Simulation summary

PBEsol run on potassium aurate (KAuO2) (Cmcm, no. 63), -1.5% biaxial strain in the (001) plane finished: static relative permittivity = 6
HSE06 run on LaYMo2N6 (Pm, no. 6) finished: crystal density = 5.237 g/cc, mean NN distance = 1.948 angstrom, a = 5.654 angstrom, b = 3.765 angstrom, cell parameter along the c axis = 7.922 angstrom, lattice parameter β (conventional cell) = 108.7 deg
PBEsol run on BaSrCaF6 (Imm2, no. 44) finished: wavenumber of the lowest-lying optical phonon at the Brillouin zone centre (negative if imaginary) = 96.12 1/cm, mean high-frequency relative permittivity = 2.361, n_avg (long-wavelength limit, mean over directions) = 1.537; vs experiment: BaSrCaF6 (alloy, Fm-3m): refractive index 1.4458 (at 1539 nm, prism critical-angle refractometry)
HSE06 run on HfTiMoCu (P4mm, no. 99) finished: wavenumber of the lowest-lying optical phonon at the Brillouin zone centre (negative if imaginary) = 83.32 1/cm
r2SCAN+rVV10 run on WMoTeS2Se (Pm, no. 6) finished: V/N = 21 Å3/atom
vdW-DF-cx run on Sc2AsPSe8 (P1, no. 1) (remark: doubtful: the gap is so narrow that the bands may be crossed or inverted) finished: calculated Eg = 0.1 eV
PBEsol run on CsLiAg2Br4 (I222) finished: formation enthalpy = -1.1 eV per atom
r2SCAN+rVV10 run on BeCu2SiTe4 (I-42m, no. 121) finished: me* = 0.25 m₀
HSE06 run on InAl4P2Sb3 (Cm, no. 8) finished: highest Γ-point phonon frequency of the simulation cell = 409.8 1/cm
r2SCAN run on NaCaLaBr6 (P3, no. 143), -2.25% biaxial strain in the (11-20) plane finished: static relative permittivity = 11
MS-PBEl run on SrFe2S4 (I4/m, no. 87) (remark: doubtful) finished: me* = 2.31 m₀
SevenNet-l3i5 (machine-learned potential) run on ZrTiSi2 (P21/m, no. 11) finished: isotropic shear modulus μ (Hill approximation) = 73.05 GPa, E_Hill = 187.1 GPa, relative total energy (Pmn21 phase taken as zero) = 11.58 meV per atom, Hill-averaged Poisson ratio = 0.280, longitudinal sound velocity vl (polycrystalline) = 6.991 km s⁻¹, shear sound speed (polycrystalline) = 3.862 km s⁻¹
HSE06 run on MoCo (Pmma, no. 51) finished: formation enthalpy = 0.5 eV per atom
MACE-MPA-0 (machine-learned potential) run on Sc4As3Te (Cmmm, no. 65) finished: V/N = 22 Å3/atom
PET-OMAD-S (machine-learned potential) run on silver tantalate (AgTaO3) (C2/m, no. 12), +0.8% biaxial strain in the (010) plane finished: V/N = 14 Å3/atom; vs experiment: unstrained AgTaO3 (R3c): volume 12.10 Å³/atom (diffraction)
r2SCAN run on delafossite PdCoO2, +1% uniaxial strain along [0001] finished: a = 2.818 angstrom, cell parameter along the c axis = 17.93 angstrom, crystal density = 7.974 g/cc, mean NN distance = 1.925 angstrom, min. Pd–1NN distance = 2.016 angstrom, distance from palladium to the furthest atom in its first coordination sphere = 2.016 angstrom; vs experiment: unstrained PdCoO2 (delafossite 3R, R-3m): a = 2.831, c = 17.746 Å (hexagonal setting, powder X-ray diffraction)